| Compound | Symmetry | System | expt. | Functional | Result |
|---|---|---|---|---|---|
| TiRh3 | P63/mmc | - | - | DFT-PBE | total magnetic moment per atom 0.00 μ_B/atom |
| H2SO4 | C2/c | - | - | DFT-r2SCAN | total magnetic moment per atom 0.00 μ_B/atom |
| Cu1 Lu1 S2 | Pnma, no. 62 | gap: HSE06, wavelength: 589, thickness: 500 | - | r2SCAN+rVV10 with independent particles and HSE06's gap | ion-clamped dielectric constant within the independent-particle approximation (IPA) 6.86 |
| Fe1 Ni3 | P6₃/mmc, no. 194 | - | Fe1 Ni3 (Pm-3m): volume = 11.14 Å³/atom (diffraction) | DFT-PBE | cell volume per atom 11.1 Å³/atom |
| C2 Sc1 W1 | P6₃/mmc, no. 194 | - | - | DFT-r2SCAN | total magnetic moment per atom 0.00 μ_B/atom |
| La1 O6 Ra2 Ta1 | C2/m, no. 12 | - | - | r2SCANh | ΔEf -3.33 eV/atom |
| Co12 Cu3 Fe2 La2 | R3m, no. 160 | - | - | DFT-r2SCAN | theoretical energy gap 0.00 eV |
| Co3 Gd1 Ni2 | P6/mmm, no. 191 | - | - | DFT-r2SCAN | cell volume per atom 13.8 Å³/atom |
| Fe1 Na1 Ni1 O4 | Pm, no. 6 | - | - | DFT-r2SCAN | ΔEf -1.42 eV/atom |
| As4 Co4 Eu1 Sr1 | Cmmm, no. 65 | - | - | DFT-r2SCAN | largest site-resolved magnetic moment 6.80 Bohr magnetons; saturation magnetization 0.67 T; magnitude of the spin polarization at the Fermi level 25 %; energy gain of the FM state over the most stable alternative spin configuration 5 meV per magnetic atom |
| B2 Fe1 Mn1 | Amm2, no. 38 | - | - | DFT-r2SCAN | density ρ 6.62 g/cm³; energy above the lowest-energy combination of other phases -13 meV/atom; atomization energy per atom 5.46 eV/atom; density of states at the Fermi energy 0.35 per eV per atom |
| Cl2 S2 Ta1 | C2/m, no. 12 | - | - | DFT-PBE | density ρ 3.93 g/cm³; energy above the lowest-energy combination of other phases 52 meV/atom; atomization energy per atom 4.45 eV/atom |
| LiSr2Fe2N3 | C2/c | - | - | DFT-PBE | cell volume per atom 15.2 Å³/atom |
| AuCu3-type ScIn₃ | Pm3̄m, no. 221 | - | volume = 22.18 Å³/atom (diffraction) | DFT-r2SCAN | cell volume per atom 22.6 Å³/atom |
| CoF₃ (cobalt(III) fluoride) | C2/c, no. 15 | - | - | DFT-HSE06 | total magnetic moment per atom 0.00 μ_B/atom |
| C6 Cl1 F1 Pb1 | P1, no. 1 | - | - | r2SCAN+rVV10 | cell volume per atom 14.1 Å³/atom |